Computed values

compound & space group & case & functional & remark & mean atomic volume [Å^3/atom] & measured \\
\hline
D019 SnV$_3$ & P6$_3$/mmc & - & DFT-LDA & - & 14.7 & volume = 15.99 Å³/atom (diffraction) \\
Ga$_2$Au$_3$ & P-3m1 & - & PET-MAD-S 1.6 (machine-learned potential) & - & 19.0 & - \\
HfBaS$_3$ & R-3 & - & DFT (PBEsol) & - & 25.6 & - \\
CaMg2AgSi & I4mm & - & optPBE-vdW & - & 22.5 & - \\
MnSr$_3$O & Pm-3m & - & PET-OMat-S (machine-learned potential) & - & 29.5 & - \\
Nb$_4$V$_9$ & R-3m & - & r2SCAN meta-GGA & - & 15.0 & - \\
Hf$_2$Ge & I4/mcm & -1.5% uniaxial deformation along [110] & r2SCAN+D3(BJ)+SOC & - & 18.8 & - \\
Ga$_2$InPdLa & Imm2 & (100)-plane biaxial strain: +4.5% & r2SCAN meta-GGA & - & 22.7 & - \\
Cs$_2$SiH$_6$ & Fm-3m & - & PET-OMAD-S (machine-learned potential) & - & 16.3 & - \\
RuLaBa$_2$O$_6$ & R-3 & +2% uniaxial deformation along [0001] & HSE06 hybrid DFT & - & 15.6 & unstrained RuLaBa2O6 (P-1): volume = 15.59 Å³/atom (diffraction) \\
LiKRbP & P2$_1$/m & - & SevenNet-l3i5 (machine-learned potential) & - & 31.2 & - \\
SrTe3 & P-421m & - & DFT (PBEsol) & - & 31.3 & - \\
In$_3$KSb$_2$Te$_2$ & P-4m2 & - & PET-MAD-S 1.6 (machine-learned potential) & - & 39.5 & - \\
Ba2SrV2O8 & R-3m & - & r2SCAN meta-GGA & - & 15.4 & - \\
Zn$_3$CdS$_3$Se & Cm & - & N12 & - & 21.4 & - \\
Ba2La2Cu2Se3S3 & Pm & +1.5% biaxial strain in the (001) plane & DFT (PBEsol) & - & 27.3 & - \\
ZnCdMg$_4$S$_6$ & P2/m & P = 8 GPa & SevenNet-l3i5 (machine-learned potential) & - & 16.6 & - \\
Ni$_2$PdPt$_3$Fe$_6$ & P4/mmm & - & r2SCAN meta-GGA & - & 13.0 & - \\
W$_3$Ta$_2$ & I4/mmm & - & EAM (force field) & - & 16.6 & - \\
delta-SnAu & - & - & r2SCAN meta-GGA & - & 23.0 & volume = 22.35 Å³/atom (diffraction) \\
YbSb2O4I & No. 123 & - & r2SCAN meta-GGA & - & 16.6 & - \\
WCoAs$_2$ & P6$_3$/mmc & - & DFT (PBEsol) & - & 14.6 & - \\
In3AlP2Sb2 & Cmm2 & - & PET-MAD-S 1.6+D3(BJ) (machine-learned potential) & - & 28.2 & - \\
H$_4$CrO$_2$Cl$_2$ & C2/m & parallel spins & OFR2 & doubtful: the cell isn't fully relaxed & 12.4 & - \\
IrRu4Ag & P3m1 & - & MACE-MPA-0 (machine-learned potential) & - & 14.5 & - \\
NbRuMo4 & Cmmm & - & vdW-DF-cx & - & 15.4 & - \\
Bi$_2$Zn$_2$Ba & I4/mmm & +1.5% uniaxial deformation along [110] & BEEF-vdW & - & 30.2 & - \\
WSrBa$_2$O$_6$ & C2/m & - & DFT (PBEsol) & - & 15.6 & - \\
Sn2Mg3S4Se & R3m & - & SevenNet-0 (machine-learned potential) & - & 27.3 & - \\
CdO & P6$_3$mc & P = 4 GPa & r2SCAN meta-GGA & - & 16.0 & CdO (Fm-3m) at ambient pressure: volume = 12.95 Å³/atom (diffraction) \\
Pt2Cu3 & I4/mmm & - & DFT-LDA & - & 12.5 & - \\
B$_7$NSb$_6$ & I-4m2 & - & PET-OMat-S (machine-learned potential) & - & 16.5 & - \\